First-principles data

rubidium chlorate (space group R3m, no. 160) by BLYP (remark: it relaxed far from the starting structure) -> calculated E$_g$^dir 5.32 eV
Mg$_2$GeSe$_4$ (space group Pnma, no. 62), at the r2SCAN geometry by HISS -> calculated E$_g$^dir 2.93 eV; vs experiment: band gap 2.02 eV (orthorhombic, single crystal)
silicon by vdW-DF3-opt2 -> calculated E$_g$^dir 2.59 eV; vs experiment: smallest direct gap 3.37 eV (298 K)
monoclinic potassium chlorate (space group P2$_1$/m, no. 11) by HSE06 hybrid DFT -> calculated E$_g$^dir 7.36 eV; vs experiment: band gap 8.0 eV (reflection and photoemission yield spectra)